Computed values

As measured, Ag3PS4 (Pmn21) has a band gap of 2.43 eV (powder, diffuse reflectance). With HSE06 hybrid DFT, we obtain for cubic Ag₃PS₄ (P-43m) a calculated min. direct gap of 1.756 eV.
With rVV10, we obtain for triclinic C₁₀H₁₀O₄Se₂ (P-1) a calculated min. direct gap of 2.744 eV.
Calculations on tetragonal Ag₂InBS₄ (I-4) with HSE06 hybrid DFT yield a calculated min. direct gap of 2.450 eV.
Calculations on monoclinic ordered YGa₀.₅Al₀.₅N₂ (C2/m) (uniaxially strained by -1% along [010]) with MS2 yield a calculated min. direct gap of 1.929 eV.
Experimentally, unstrained Cd2ZnSe3 (alloy, P63mc) has a band gap of 1.99 eV (295 K, photoluminescence). Calculations on trigonal Cd₂ZnSe₃ (P3m1) (cell parameters taken from Cd₂ZnS₃) with revPBE0 yield a calculated min. direct gap of 2.712 eV.
Calculations on triclinic C₄H₅BrN₂O (P-1) (3 GPa) with r2SCAN+rVV10 yield a calculated min. direct gap of 3.705 eV.
Calculations on trigonal LaScAl₂O₆ (P-3m1) with QSGW yield a calculated min. direct gap of 7.108 eV and a median energy of optical transitions of 12.56 eV.
Calculations on Pd2GeS6 (C2/m) with HSE06+D3(BJ) yield a calculated min. direct gap of 1.381 eV.
With r2SCAN+rVV10, we obtain for monoclinic C₇H₅As (Pc) a calculated min. direct gap of 2.924 eV.
Calculations on orthorhombic SiSe₂ (Ibam) (uniaxially strained by -0.75% along [100]) with HSE06+D3 yield a calculated min. direct gap of 3.246 eV and an orientationally averaged effective hole mass (harmonic average) of 1.431 mₑ.
Calculations on monoclinic C₁₀H₈N₂S₂ (P2₁/c) (1 GPa) with r2SCAN+D3(BJ) yield a calculated min. direct gap of 3.097 eV.
With TM, we obtain for orthorhombic Lu₂S₃ (Pnma) (uniaxially strained by +2% along [001]) a calculated min. direct gap of 0.782 eV.
Experiment gives unstrained SrCu2O2 (tetragonal, I41/amd) a band gap of 3.3 eV (direct). With AM05, we obtain for SrCu2O2 (I41/amd) (+1% biaxial strain in the (001) plane) a calculated min. direct gap of 1.786 eV.
Calculations on tetragonal AgLiWO₄ (I-4) with evGW0@r2SCAN yield a calculated min. direct gap of 5.638 eV.
Calculations on monoclinic Bi₂TaAsO₈ (P2/c) with HSE06 hybrid DFT yield a calculated min. direct gap of 4.895 eV.
Calculations on rock-salt LaN (6 GPa) with HSE06 hybrid DFT (remark: doubtful: the result may have an error that comes from the set-up or the analysis) yield a calculated min. direct gap of 0.558 eV.
Calculations on K5CuO2Te (P4/mmm) with r2SCAN meta-GGA yield a calculated min. direct gap of 1.484 eV.
With B3LYP, we obtain for trigonal Hf₂Sn₃S₄Se₆ (P3m1) (-1.5% (0001) biaxial strain) a calculated min. direct gap of 2.078 eV.
Calculations on trigonal B₄P₃As (P3m1) with PBEsol+D3(BJ) yield a calculated min. direct gap of 2.585 eV.
Calculations on tetragonal Ag₃AsS₄ (I-42m) with HSE06 hybrid DFT yield a calculated min. direct gap of 1.559 eV.
Calculations on trigonal ordered Cd₀.₇₅Zn₀.₂₅S₀.₇₅Te₀.₂₅ (P3m1) (3 GPa) with r2SCAN0 yield a calculated min. direct gap of 1.608 eV.
With vdW-DF-cx, we obtain for SrAsH (R3m) (+1.5% biaxial strain in the (0001) plane) a calculated min. direct gap of 1.649 eV.
Calculations on orthorhombic Ag₂HgGeS₂Se₂ (Fmm2) with HSE06 hybrid DFT yield a calculated min. direct gap of 0.820 eV.
With HSE06 hybrid DFT, we obtain for monoclinic Tl₂SnF₂Cl₄ (C2/m) (+1% (001) biaxial strain) a calculated min. direct gap of 4.505 eV.